GGA-PBEsol predicts that Co1 Fe2 Pd1 (#123) (in the Fe2CoNi lattice) has a net magnetic moment of 1.87 μB/atom.
PET-OMAD-S (machine-learned potential) predicts that tetragonal BaTiO3 (#99) ((001)-plane biaxial strain: -0.75%) has a lowest optical phonon at the zone centre (negative if imaginary) of 33.50 cm⁻¹.
GGA-PBE predicts that N1 V1 Zr3 (#63) has a density of 6.495 g/cm³, a mean distance to the nearest neighbour of 2.395 Å, a lattice constant a of 3.303 Å, a lattice constant b of 11.87 Å, a lattice constant c of 8.834 Å and a mean distance from the V site to its 8 nearest neighbours of 2.889 Å.
r²SCAN gives Cu1 S1 (#186) (remark: doubtful: it includes the strain energy of another functional's geometry) an energy relative to the P63/mmc structure of 32.52 meV/atom.
MACE-MPA-0 (machine-learned potential) predicts that Au2 Mg1 (#139) (remark: without LO-TO splitting) has a highest zone-center phonon frequency of 213 cm-1.
GFN1-xTB (tight binding) gives open-framework Si (Si24) ((100)-plane biaxial strain: -1.5%) a mean electron effective mass of 0.43 m_e. Measurements on unstrained Si (phase not stated) find an electron mass of 0.19 m_e (light electrons (smaller of two masses)).
MS2 gives a sheet of InSe (-1.5% biaxial strain in its plane) a mean electron effective mass of 0.21 m_e.
GW (G0W0 from PBE) gives Ga2AlAs3 (Imm2) a calculated smallest direct gap of 1.459 eV.
MACE-MPA-0 (machine-learned potential) gives β-Sn3N4 (uniaxially strained by -1.5% along [11-20]) a volume of 17.0 Å³/atom.
revPBE predicts that Bi1 O4 Se2 Y3 (#38) has a hole mass (harmonic mean over directions) of 0.627 m_e.
optB88-vdW predicts that Fe3 Mn2 (#69) ((001)-plane biaxial strain: -3.6%) has a density of states within about 0.2 eV of the Fermi level of 1.215 states/eV per atom, a spin polarisation near the Fermi level of 31.19 % and a largest spin moment on one atom of 1.983 μB.
optB88-vdW gives Cr2 Ni1 O4 (#227) (+4.5% (001) biaxial strain, out-of-plane dimension fixed) a calculated band gap of 0.00 eV. Experimentally, unstrained Cr2 Ni1 O4 (spinel, Fd-3m) has an optical gap of 1.8 eV (ceramic, 298 K, direct-transition plot, UV-Vis absorption).
PET-OMat-S (machine-learned potential) predicts that N1 Ti1 Zr1 (#31) has a formation energy of -1.28 eV/atom.
GGA-PBEsol gives theta-Al2O3 (C2/m) a formation energy of -3.11 eV/atom. In experiments on Al2O3 (phase not stated), the formation enthalpy is -3.474 eV/atom (298.15 K).
vdW-DF gives beta-Si3N4 (initial symmetry P63/m) an elastic constant C33 of 513.6 GPa and an elastic constant C44 of 103.9 GPa. As measured, it has a C33 of 574 GPa (β, single crystal) and a C44 of 108 GPa (single crystal, Brillouin scattering).
PBE+D3(BJ) gives SbBNAs (R3m) (remark: doubtful) a density of states within about 0.2 eV of the Fermi level of 0.229 states/eV per atom and a mean Fermi velocity of 10.85 10⁵ m/s.
GGA-PBE gives O3 Pd1 Sr2 (#71) ((100)-plane biaxial strain: +1.5%) an energy relative to the unstrained cell of 5.564 meV/atom and a mean in-plane stress, positive in tension of 3.889 GPa.
PBE+D3(BJ) predicts that LiAuS (P63/mmc) (remark: doubtful: it relaxed to a cell whose proportions differ from the given one's by over 8%; without LO-TO splitting) has a highest zone-center phonon frequency of 315 cm-1.
PET-OMat-S (machine-learned potential) predicts that C1 Ge5 Pb2 Si4 (#156) has a bulk modulus of 53 GPa.
GGA-PBE gives LaAlO3 (C2/m) a calculated smallest direct gap of 2.479 eV. Experiment gives LaAlO3 (R-3c) a band gap of 5.6 eV (single crystal, optical measurement).
rSCAN gives Al5 In1 P6 (#8) a calculated smallest direct gap of 2.260 eV.
PBE+D3(BJ) gives SnO2 (P-3m1) a density of 6.100 g/cm³, a mean distance to the nearest neighbour of 2.117 Å, a lattice constant a of 3.222 Å, a lattice constant c of 4.564 Å and a mean distance from the O site to its 3 nearest neighbours of 2.117 Å. As measured, SnO2 (P42/mnm) has a density of 6.95 g/cm³ (298 K).
vdW-DF predicts that Ni1 O4 W1 (#13) (FM) has a formation energy of -1.91 eV/atom. Experimentally, Ni1 O4 W1 (monoclinic, P2/c) has a formation enthalpy of -1128.8 kJ/mol (298 K).
GGA-PBE gives simple cubic Sn a density of 6.739 g/cm³, a mean distance to the nearest neighbour of 3.081 Å, a lattice constant a of 3.081 Å and a mean distance from the Sn site to its 6 nearest neighbours of 3.081 Å. In experiments on Sn (A5, I41/amd), the density is 7.3 g/cm³ (298 K).
GFN1-xTB (tight binding) predicts that ordered Si0.5Sn0.5 (#38) has a volume of 26.0 Å³/atom.
GGA-PBE predicts that a sheet of ordered W0.5Mo0.5Se2 has an electron affinity of 3.78 eV.
MACE-MPA-0 (machine-learned potential) gives Al2 Sn2 Sr3 (#71) a volume of 31.6 Å³/atom. In the lab, it shows a volume of 31.21 Å³/atom (diffraction).
GGA-PBEsol gives face-centered cubic Co a bulk modulus of 242 GPa. As measured, Co (Fm-3m) has a bulk modulus of 187 GPa (fcc).
GFN1-xTB (tight binding) predicts that ordered InP0.25As0.75 (#160) has a volume of 27.7 Å³/atom.
PBE+U predicts that Al1 Ga2 Gd1 Ni2 (#191) has a net magnetic moment of 0.41 μB/atom.
SCAN gives Bi1 Rb1 S2 (#166) (remark: doubtful) a hole mass (harmonic mean over directions) of 0.897 m_e.
WC predicts that Mn2 Mo1 Pt1 (#216) (remark: doubtful: it includes the strain energy of another functional's geometry) has a formation energy of 0.10 eV/atom.